crystal, symmetry, case, functional, remark, result, experimental value
MgScGaO4, "R3m, no. 160", +4.5% uniaxial strain along [0001], PET-OMat-S (machine-learned potential), -, volume per atom 12 Å^3/atom, -
cubic calcium fluoride, -, -, GW (G₀W₀@PBEsol), -, calculated VBM–CBM gap 10.6 eV, band gap 12.0 eV (approximate value)
Bi4SeTe5, -, "sheet, +3.6% uniaxial strain in its plane, at right angles to a shortest lattice vector", HSE06@PBE, -, E_vac − E_VBM 5.5 eV, -
fluorite-type purple gold, -, -0.8% uniaxial strain along [001], PET-OMat-S (machine-learned potential), -, volume per atom 18 Å^3/atom, unstrained AuAl2 (Fm-3m): volume 18.00 Å³/atom (diffraction)
orthorhombic germanium monosulfide, "Pnma, no. 62", -2.4% biaxial strain in the (100) plane, rev-vdW-DF2, -, calculated VBM–CBM gap 0.5 eV, "unstrained GeS (Pnma): band gap 1.59 eV (single crystal, room-temperature absorption)"
BaCaRu2O6, "Amm2, no. 38", -, revTPSS, -, volume per atom 12 Å^3/atom, -
MoSnS4, "P-3m1, no. 164", -, rev-vdW-DF2, -, density 4.708 g cm⁻³; mean NN distance 2.503 Å; cell parameter a 3.475 Å; cell parameter along the c axis 11.56 Å; average Mo-site bond length (6 nearest neighbors) 2.467 Å, -
YSc4N5, "C2/m, no. 12", -, r²SCAN, without LO-TO splitting, highest optical phonon frequency at Γ 629 cm-1, -
CdHgIn2Al2O8, Pm, -2.4% biaxial strain in the (001) plane, HSE06@PBE, -, calculated VBM–CBM gap 1.8 eV, -
PdNi3Ge4, "Pm, no. 6", -1.6% uniaxial strain along [100], PET-OMat-S (machine-learned potential), -, volume per atom 14 Å^3/atom, -
4H-silicon carbide, -, at 9 GPa, PBEsol, without LO-TO splitting, highest optical phonon frequency at Γ 948 cm-1, "SiC (3-layer polytype, F-43m) at ambient pressure: highest zone-centre phonon 795 cm⁻¹ (Raman)"
GeSb2Se2Te2, "R-3m, no. 166", at 1 GPa, PBE, -, volume per atom 27 Å^3/atom, -
Hf2TiO6, Immm, on the lattice of Hf2ZrO6, PBEsol, without LO-TO splitting, highest optical phonon frequency at Γ 630 cm-1, -
ScIn3O6, "R3, no. 146", -1.5% biaxial strain in the (0001) plane, PBEsol, -, volume per atom 12 Å^3/atom, -
HgNbSeS2, -, atomically thin sheet, LAK, -, calculated Eg (direct) 1.784 eV, -
ordered InP0.5As0.5, "Ima2, no. 46", -, PBE+D3, doubtful: it includes the strain energy of another functional's geometry, ΔHf -0.2 eV atom⁻¹, -
Mg4AsF5, "P31m, no. 157", -, PBEsol, doubtful: the cell's symmetry or starting geometry may have kept it from a lower structure, electron band mass 0.34 m₀, -
KNbO3, Pm-3m, -1% biaxial strain in the (001) plane, MACE-MPA-0 (machine-learned potential), -, elastic strain energy 3.257 meV per atom; mean biaxial stress (tension positive) -4.001 GPa, -
HfPtSe4, -, atomically thin sheet, PBEsol, -, lowest zone-centre optic mode frequency (negative when imaginary) -92.78 cm-1, -
platinum monosulfide (PtS), "P6_3/mmc, no. 194", -, PET-OMat-S (machine-learned potential), -, volume per atom 17 Å^3/atom, PtS (P42/mmc): volume 18.36 Å³/atom (diffraction)
SnMgO2, -, "atomically thin sheet, +1.5% uniaxial strain along a shortest lattice vector", r²SCAN, -, calculated VBM–CBM gap 2.8 eV, -
ScGaS3, "P3m1, no. 156", at 1.5 GPa, PBE+D3(BJ), doubtful, shortest S–neighbor distance in the first coordination shell 2.216 Å, -
MnIn2O4, "Fd-3m, no. 227", -1.5% biaxial strain in the (001) plane, PET-OMat-S (machine-learned potential), without LO-TO splitting, highest optical phonon frequency at Γ 560 cm-1, -
Mg3SSeTe, "Imm2, no. 44", -, PBEsol, doubtful, directionally averaged hole effective mass (harmonic mean) 0.706 m₀, -